| formula | space group | theory | average volume per atom [Å^3/atom] | measured |
|---|---|---|---|---|
| MgZr2Au3 | P4/mmm | r2SCAN+rVV10 | 18.6 | - |
| Mg2Ga | P-62m | TM | 19.3 | Mg2Ga (P-62c): volume 20.15 Å³/atom (diffraction) |
| Cu2PtNi5Co4 | No. 139 | DFT (PBEsol) | 11.0 | - |
| CaSr3SO3 | No. 221 | DFT (r2SCAN) | 19.6 | - |